DFT results

Calculations on LaHI2 (space group R3m) with HSE06+D3 yield a lowest optical phonon frequency at Γ (imaginary shown as negative) of 71.33 cm^-1.

Calculations on W3Ti (space group Immm) with WC yield an electronic density of states near the Fermi level (within about 0.2 eV) of 0.734 states/eV per atom and an avg. Fermi velocity vF of 4.489 10⁵ m/s.

With DD-r2SCANH, we obtain for SrO2 (space group Cmcm) a theoretical minimum direct band gap of 6.772 eV.

With DFT-PBEsol, we obtain for Ga5N2Sb3 (space group R3m) a volume per atom of 21.1 Å3/atom.

Calculations on Hf2W3Pt (space group R-3m) with PET-OMat-S (machine-learned potential) yield an enthalpy of formation of -0.29 eV per atom.

With vdW-DF, we obtain for Pb2Cl5F (space group I4mm) (remark: doubtful: it relaxed to a cell whose proportions differ from the given one's by over 8%) an enthalpy of formation of -1.15 eV per atom.

With PET-OMat-S (machine-learned potential), we obtain for Cu4BaAs2 (space group R-3m) a lowest optical phonon frequency at Γ (imaginary shown as negative) of 58.10 cm^-1.

Calculations on HgCdMgTe3 (space group Cm) with DFT-r2SCAN yield a unit-cell parameter a of 15.30 Å, a length of lattice vector b of 4.633 Å, a c-axis lattice parameter of 6.513 Å, a ρ_calc of 5.724 g/cc, an average distance from each atom to its closest neighbor of 2.810 Å and a conventional unit-cell parameter β of 115.2 deg.

Calculations on MgSeF (space group C2/m) with DFT-PBEsol yield a volume per atom of 19.1 Å3/atom.

With DFT-HSE06, we obtain for Ru2N (space group R-3m) (pressure: 8 GPa) an electronic density of states near the Fermi level (within about 0.2 eV) of 0.771 states/eV per atom and an avg. Fermi velocity vF of 5.293 10⁵ m/s.

With DSH, we obtain for IrNaK2H6 (space group Fm-3m) ((110) in-plane biaxial strain of -1.6%) a theoretical energy gap of 5.95 eV.

Calculations on ZnLiAs (space group R-3m) with r2SCAN+rVV10 yield a volume per atom of 19.7 Å3/atom.

Calculations on AlB2N3 (space group I-4m2) (+1% biaxial strain in the (001) plane) with RS-DDH yield a theoretical energy gap of 5.00 eV.

With DFT (LDA), we obtain for FeB (space group P-6m2) ((11-20) in-plane biaxial strain of +2.25%) (remark: without LO-TO splitting) a highest-frequency Γ mode without LO–TO splitting of 619 cm^-1.

With DFT-PBEsol, we obtain for La2IrAg (space group R3m) (on the lattice of La2NiAg) a theoretical energy gap of 0.00 eV.

With DFT-r2SCAN, we obtain for La2CuSi (space group Amm2) (remark: doubtful) a ρ(300 K) of 177.7 uOhm cm.

Calculations on AlZnPt2Sr (space group I-4m2) with HSE03 yield a bulk modulus B of 93 GPa.

With DFT-HSE06, we obtain for Cs3LaSc2S6 (space group Cm) an enthalpy of formation of -1.92 eV per atom.

With BEEF-vdW, we obtain for La2Ag2Al (space group Immm) an enthalpy of formation of -0.30 eV per atom.

Calculations on chalcopyrite AgFeSe2 (space group I-42d) with MACE-MPA-0 (machine-learned potential) (remark: without LO-TO splitting) yield a highest-frequency Γ mode without LO–TO splitting of 222 cm^-1.

With DFT-r2SCAN, we obtain for TaNbMo8 (space group Cmmm) a volume per atom of 16.1 Å3/atom.

With DFT-PBEsol, we obtain for MoLuO4Cl (space group P-1) (remark: without LO-TO splitting) a highest-frequency Γ mode without LO–TO splitting of 953 cm^-1.

With DFT-PBEsol, we obtain for Zn3HgMg2Te6 (space group P3m1) a directionally averaged hole effective mass (harmonic mean) of 0.207 m₀, a Voigt–Reuss–Hill shear modulus of 16.33 GPa, an isotropic Young's modulus in the Voigt–Reuss–Hill (VRH) scheme of 43.48 GPa, an elastic stiffness c11 of 66.00 GPa and an elastic stiffness c12 of 32.78 GPa.

Calculations on InSc3O6 (space group R-3) with DFT-PBEsol yield a bulk modulus B of 173 GPa.

Calculations on YRh2Sn (space group I4/mmm) with r2SCAN+rVV10 yield a volume per atom of 17.8 Å3/atom.

Calculations on NbHf3N4 (space group Pmmm) with DFT-PBEsol (remark: without LO-TO splitting) yield a highest-frequency Γ mode without LO–TO splitting of 564 cm^-1.

Calculations on CoRu4Mo (space group R3) ((0001) in-plane biaxial strain of +0.8%) with DFT-PBEsol yield a volume per atom of 13.3 Å3/atom.

Calculations on ordered Sn0.5Ge0.4Si0.1 (space group Imm2) with PET-MAD-S 1.6 (machine-learned potential) yield an enthalpy of formation of 0.07 eV per atom.

Calculations on Pd2ZrLa (space group P4/mmm) with rev-vdW-DF2 yield an electronic density of states near the Fermi level (within about 0.2 eV) of 1.031 states/eV per atom.

With HSE12s, we obtain for Ga2CoNb (space group P4/mmm) (-3% uniaxial deformation along [100]) (remark: doubtful) a volume per atom of 14.6 Å3/atom.

Calculations on Ru3W5 (space group Cmmm) with DFT-HSE06 yield a bulk modulus B of 325 GPa.

With DFT-PBEsol, we obtain for ScCeSi (space group I4/mmm) ((001) in-plane biaxial strain of -2%) a unit-cell parameter a of 4.091 Å, a c-axis lattice parameter of 15.76 Å, a ρ_calc of 5.366 g/cc, an average distance from each atom to its closest neighbor of 2.889 Å, a shortest Si nearest-neighbour distance of 2.815 Å and a maximum first-shell Si–neighbour separation r_max of 3.088 Å. When unstrained ScCeSi (I4/mmm) is measured, a = 4.3, c = 15.8 Å (single crystal, single-crystal X-ray photographs).